| formula | symmetry | functional | remark | formation energy from the elements [eV/atom] | observed |
|---|---|---|---|---|---|
| SnGeSeTe | P4/mmm | PBEsol | doubtful: it includes the strain energy of another functional's geometry | -0.22 | - |
| Ni$_2$PtHfSi$_4$ | Pm | LDA | doubtful: it includes the strain energy of another functional's geometry | -0.55 | - |
| ordered Zr$_{0.75}$Ti$_{0.25}$Se$_2$ | Pmm2 | MACE-MPA-0 (machine-learned potential) | doubtful: it relaxed to a cell whose proportions differ from the given one's by over 8% | -1.18 | - |
| TaLaCa$_2$O$_6$ | Pmm2 | LAK | doubtful: it includes the strain energy of another functional's geometry | -3.24 | - |
| In$_2$MgN$_2$ | R-3m | PBE+D3 | - | -0.23 | - |
| M-YTaO4 | C2/c | PBE | doubtful: it includes the strain energy of another functional's geometry | -3.33 | formation enthalpy = -2067 kJ/mol (powder, 298 K, oxide melt solution calorimetry) |
| ZrTiMoSi6 | P2 | PBEsol | - | -0.62 | - |
| HfSi$_2$CGe$_2$ | P3m1 | PBE | - | 0.18 | - |